Calculated properties

Q: What does PET-OMAD-S (machine-learned potential) give for ZrVC2 (space group R-3m)?
A: The volume is 11 Å³ per atom.

Q: What does MACE-MPA-0 (machine-learned potential) give for hexagonal close-packed zinc metal?
A: The volume is 15 Å³ per atom.
Experimentally, Zn (P63/mmc) has a volume of 15.21 Å³/atom (diffraction).